1. WMoS2Te2 (space group #8): r2SCAN+D3(BJ) volume per atom 22 Å3/atom
2. ordered Sn0.25Ge0.75O2 (space group #12): rigid-ion Morse (force field) volume per atom 10 Å3/atom
3. ordered AuBr0.5Cl0.5 (space group #109): SevenNet-0 (machine-learned potential) volume per atom 30 Å3/atom
4. InPN2O (space group #8): revPBE volume per atom 14 Å3/atom
5. wurtzite magnesium telluride: PET-OMAD-S+D3(BJ) (machine-learned potential) volume per atom 32 Å3/atom [experiment: volume 33.00 Å³/atom (diffraction)]
6. TiTaSi4 (space group #38): PBEsol volume per atom 14 Å3/atom
7. chalcopyrite silver aluminum selenide: LDA volume per atom 23 Å3/atom [experiment: volume 23.83 Å³/atom (diffraction)]
8. chalcopyrite CuInS2 (space group I-42d): PBEsol volume per atom 21 Å3/atom [experiment: volume 21.20 Å³/atom (diffraction)]
9. ordered Sn0.5Si0.5O2 (space group #47): rigid-ion Morse (force field) volume per atom 10 Å3/atom
10. GeCo (space group #221): PBE volume per atom 13 Å3/atom
11. TiGeO4 (space group Cmmm): SevenNet-0 (machine-learned potential) volume per atom 10 Å3/atom
12. sodium bismuth titanate (space group #12): MACE-MPA-0 (machine-learned potential) volume per atom 16 Å3/atom
13. titanium dioxide (space group #62): Buckingham (force field) (remark: doubtful: it relaxed to a cell whose proportions differ from the given one's by over 8%) volume per atom 17 Å3/atom [experiment: TiO2 (P42/mnm): volume 10.41 Å³/atom (diffraction)]
14. Sn3GeS8 (space group I-42m): PBE+D3(BJ) volume per atom 25 Å3/atom
15. RuIr2Si6 (space group #139): PET-OMat-S (machine-learned potential) volume per atom 16 Å3/atom
16. Ba2LaNbO6 (space group #12): PET-MAD-S 1.6+D3(BJ) (machine-learned potential) volume per atom 16 Å3/atom [experiment: volume 16.10 Å³/atom (diffraction)]
17. MoAl5 (space group P6322): r²SCAN volume per atom 15 Å3/atom [experiment: volume 15.43 Å³/atom (diffraction)]
18. La2YNbO7 (space group #40): PBE volume per atom 15 Å3/atom
19. NiPt (space group #187): MEAM (force field) volume per atom 13 Å3/atom
20. ordered Mg0.25Zn0.75S (space group #215): r²SCAN volume per atom 20 Å3/atom
21. MgZn2SeTe2 (space group #44): PET-OMAD-S (machine-learned potential) volume per atom 28 Å3/atom
22. ZrTiSi4 (space group F222): PBE volume per atom 16 Å3/atom
23. In2GaAl9N12 (space group P31m): PBEsol volume per atom 11 Å3/atom
24. hafnium germanate (space group #31): PBEsol volume per atom 18 Å3/atom [experiment: HfGeO4 (I41/a): volume 10.34 Å³/atom (diffraction)]
25. BaSnHfZrO6 (space group #42): MACE-MPA-0+D3(BJ) (machine-learned potential) volume per atom 15 Å3/atom
26. silica (space group #20): rigid-ion Morse (force field) volume per atom 15 Å3/atom [experiment: volume 15.08 Å³/atom (diffraction)]
27. CoNiSi4 (space group #123): PET-OMat-S (machine-learned potential) volume per atom 13 Å3/atom
28. selenium monosulfide (space group #3): LDA volume per atom 22 Å3/atom
29. Bi2Te2Se (space group #160): PET-MAD-S 1.6+D3(BJ) (machine-learned potential) volume per atom 33 Å3/atom
30. CsGeBr2Cl (space group #8): LDA (remark: doubtful) volume per atom 30 Å3/atom
31. AuAg (space group Pmmn): PBEsol volume per atom 17 Å3/atom
32. Ga2CO (space group P3m1): PBE volume per atom 13 Å3/atom